Simulation summary

## GaAl5N6 (#6)
GGA-PBEsol results
remark: without LO-TO splitting
maximum zone-center phonon frequency (no LO-TO splitting): 780 cm⁻¹

## gallium (Ga) (#220), -0.5% biaxial strain in the (111) plane
PET-OMAD-S (machine-learned potential) results
mean atomic volume: 17.8 Å³ per atom
measured: unstrained Ga (Cmcm): volume 18.63 Å³/atom (220 K, diffraction)

## YSc2N3 (#71), at 2 GPa
GGA-PBE results
frequency of the lowest Γ-point optical mode (negative values denote imaginary frequencies): 148.0 cm⁻¹

## CoNi3Si8 (#47), +1% biaxial strain in the (001) plane
GGA-PBE results
a: 3.868 Å
unit cell dimension b: 5.454 Å
c lattice constant: 7.600 Å
ρ_calc: 4.761 g/cc
average nearest-neighbor distance ⟨d_NN⟩: 2.334 Å
d_min(Co–first shell): 2.317 Å

## rhombohedral neodymium oxyfluoride, -4.5% biaxial strain in the (0001) plane
GGA-PBEsol results
strain along the (0001) plane normal: 4.872 %

## matlockite-type yttrium oxychloride, +2.25% shear strain between [001] and [100]
r2SCAN meta-GGA results
low-frequency dielectric constant: 16.2

## Sb2Se2Te (R3m)
PBE+D3(BJ) results
frequency of the lowest Γ-point optical mode (negative values denote imaginary frequencies): 51.00 cm⁻¹

## W2MoO9 (#65), +2.25% shear strain between [001] and [100]
GGA-PBEsol results
remark: doubtful: the gap is so narrow that the bands may be inverted
direction-averaged hole mass m_h (harmonic mean): 1.862 m₀

## LiCNi3 (#221)
GGA-PBE results
density of states within about 0.2 eV of the Fermi energy: 0.861 states/eV per atom
spin polarization near E_F: 22.38 %
VRH shear modulus G: 50.75 GPa
E_Hill: 137.8 GPa
elastic modulus C11: 312.1 GPa
elastic modulus C12: 86.97 GPa

## ordered W0.5Mo0.5Si2 (#67), -2% biaxial strain in the (010) plane
WC results
density of states within about 0.4 eV of the Fermi energy: 0.126 states/eV per atom

## tin dioxide (SnO2) (#180)
LAK results
calculated lowest direct bandgap: 2.624 eV
measured: SnO2 (rutile, P42/mnm): band gap 3.6 eV (direct, low temperature)

## MoOS (#129)
HSE06+D3(BJ) results
calculated band-gap energy: 0.00 eV